Simulation summary

Compound; Symmetry; System; Method; V/N [Å³/atom]; measured
CSi4; Cm, No. 8; -; GFN1-xTB (tight binding); 17.0; -
BaAl2SnO6 (barium aluminum tin oxide); R32, No. 155; 7.5 GPa; MACE-MPA-0 (machine-learned potential); 11.1; -
Pb2HfZrO6; I4mm; -1% biaxial strain in the (110) plane; GGA-PBEsol; 14.0; -
Zr3HfO8 (zirconium hafnium oxide); P-4m2, No. 115; +1.5% equibiaxial strain in (110); GGA-PBEsol; 11.3; -
Zr2CN; P4/mmm, No. 123; +2.4% equibiaxial strain in (001); GGA-PBE; 13.1; -
AgPt2SbO4; Immm, No. 71; -; GGA-PBEsol; 13.0; -
A15 Nb3Ga; Pm-3n, No. 223; -; MACE-MPA-0 (machine-learned potential); 17.3; volume 17.21 Å³/atom (diffraction)
Sr2Y2CP2; P-6m2; -1.5% uniaxial strain along [1-100]; GGA-PBEsol; 26.1; -
TiV2WN4 (titanium vanadium tungsten nitride); Pmm2, No. 25; -1.6% equibiaxial strain in (001); GFN1-xTB (tight binding); 7.9; -
CsYHgSe3 (cesium yttrium mercury selenide); Cmcm, No. 63; +1% equibiaxial strain in (001); r²SCAN; 32.5; unstrained CsYHgSe3 (Cmcm): volume 30.65 Å³/atom (153 K, diffraction)
Ta3V3GaGe; R3; at 5 GPa; PET-MAD-S 1.6 (machine-learned potential); 14.8; -
Rb3K3Au2O2 (rubidium potassium gold oxide); P-4m2, No. 115; under uniaxial strain of -2.4% in the [110] direction; SevenNet-l3i5 (machine-learned potential); 32.4; -
zirconium(IV) chloride; P2/c, No. 13; -; PET-OMat-S+D3(BJ) (machine-learned potential); 27.6; volume 27.82 Å³/atom (diffraction)
Ag2InGe (silver indium germanide); Fm-3m, No. 225; -; GGA-PBEsol; 18.9; -
Sn3ZrS4Se4; P-3m1, No. 164; -; rev-vdW-DF2; 24.5; -
ZrBeSi; P63/mmc; -; revTPSS; 14.3; -
Cu-Co-Ni compound CuCoNi2; R-3m, No. 166; -; GGA-PBEsol; 10.6; -
CrSi2; P6422; at 1.5 GPa; PET-OMat-S+D3(BJ) (machine-learned potential); 11.4; CrSi2 (P6422) at ambient pressure: volume 12.02 Å³/atom (diffraction)
ScGa2In3N6; C2/m; -; r²SCAN; 11.4; -
γ-Nb4N3; I4/mmm; -; DFT-LDA; 11.4; -
NdIr3B2; P6/mmm; -; GGA-PBEsol; 13.3; -
manganese dibromide; C2/m, No. 12; -; DFT-LDA; 24.4; -
ScSb3Se3Te3; Cm, No. 8; 1 GPa; DFT-LDA; 27.5; -
chalcopyrite copper gallium selenide; -; under uniaxial strain of +1% in the [001] direction; PBE+D3(BJ); 21.8; unstrained CuGaSe2 (I-42d): volume 21.76 Å³/atom (293 K, diffraction)
Li2AuGa; F-43m; -; GGA-PBEsol; 14.7; volume 14.81 Å³/atom (diffraction)
Al4TeSeS2; P3m1; -; DFT-LDA; 23.6; -
InAlPAs; P3m1; -0.8% biaxial strain in the (0001) plane; PET-OMAD-S (machine-learned potential); 23.8; -
Ti-Sn compound Ti2Sn; P63/mmc, No. 194; -1% equibiaxial strain in (0001); PET-OMat-S (machine-learned potential); 18.1; unstrained Ti2Sn (P63/mmc): volume 17.81 Å³/atom (diffraction)
Ga3AlAs3Bi; Amm2, No. 38; -; GGA-PBEsol; 24.8; -
W3MoS2Se6; P3m1, No. 156; under uniaxial strain of -3% in the [1-100] direction; rev-vdW-DF2; 19.9; -
Hg6ZnSeTe6; R3m; +2% uniaxial strain along [0001]; PET-OMAD-S (machine-learned potential); 33.1; -
InGaPSb; P3m1, No. 156; -; GGA-PBEsol; 26.9; -